compound & symmetry & system & expt. & functional & remark & result \\
\hline
lead palladium chloride Pb2PdCl6 & P21/c & (001) facet, 8.1 Å thin film & - & rev-vdW-DF2 & - & ionisation energy 6.54 eV \\
TiFe4Zn intermetallic & F-43m & neutral antisite Ti on the Fe sublattice, periodic cell with 24 atoms & - & v2-sregTM & doubtful & average DOS within approximately ±0.4 eV of the Fermi level 0.833 states/eV per atom; spin polarization near the Fermi level -19.06 %; net μ_spin per cell 21.82 μ_B; largest on-site spin moment 1.927 μ_B \\
magnesium molybdenum indium oxide Mg2MoInO6 & R3 & Be substituting for Mg (site 1 of 2), substituted fraction x = 1/8 & - & PBE0-1/3 & - & net μ_spin per cell 4 μ_B; largest on-site spin moment 0.628 μ_B \\
Ti3AlC & R-3m & Pd substituting for Al, 1 in 7 & - & mBEEF & - & average DOS within approximately ±0.4 eV of the Fermi level 0.632 states/eV per atom \\
tungsten boride WB & C2/c & Pt substituting for W, substituted fraction x = 1/14 & - & HSE12s & - & average DOS within approximately ±0.4 eV of the Fermi level 0.297 states/eV per atom \\
β-SrCN2(10-10) surface & - & 6.8 Å thin film & - & r²SCAN+SOC & - & ionisation energy 5.15 eV \\
bismuth copper oxide Bi2CuO4 & I4/mmm & (100) facet, 9.8 Å thin film & Bi2CuO4 (P4/ncc): work function = 5.79 eV (film, UPS secondary-electron cutoff) & DFT-r2SCAN & - & work function φ 4.72 eV \\
magnesium copper phosphide MgCuP & P63mc & (11-20) facet, 11.8 Å thin film & - & DFT-HSE06 & doubtful: the cells may differ in a second way, such as a distortion that only some of them made, so their differences needn't come from the stated change & calculated E_gap 1.34 eV \\
Ag2VAsO6 & P-1 & P substituting for As, 1 in 4 & - & DFT-r2SCAN & - & lattice constant a 6.363 Å; length of lattice vector b 6.378 Å; lattice parameter c 7.039 Å; average nearest-neighbor distance at the 4-coordinate dopant site 1.543 Å; change in cell volume per atom -1.601 % \\
W2Mo3S6Se4 & Cm & - & - & HSE06+D3(BJ) & - & calculated E_gap 1.45 eV \\
scandium nickel phosphide ScNi2P2 & I4/mmm & neutral antisite Ni on the Sc sublattice, 25-atom simulation cell, with respect to the elemental phases & - & SevenNet-l3i5 (machine-learned potential) & - & formation energy E_f 3.14 eV \\
CaMg3Cu3 intermetallic & P63/m & (0001) facet, 6.3 Å thin film & - & HSE03 & - & average DOS within approximately ±0.2 eV of the Fermi level 0.466 states/eV per atom \\
Zn3Se2Te & P3m1 & neutral antisite Se on the Te sublattice, periodic cell with 24 atoms & - & TM & - & calculated largest energy gap near the Fermi level 0.906 eV; calculated energy gap between occupied and unoccupied states 0.906 eV \\
Nb2WMo & Fm-3m & (110) surface, 9.0 Å film & - & BEEF-vdW & doubtful: it includes the strain energy of another functional's geometry & specific surface energy 2.74 J m⁻² \\
Y4ScAu5 intermetallic & P4/mmm & (110) facet, 4.9 Å thin film & - & DFT-PBEsol & - & work function φ 3.40 eV \\
SrCa8Bi6 intermetallic & R-3 & (0001) facet, 14.5 Å thin film & - & DFT-r2SCAN & - & ionisation energy 3.48 eV \\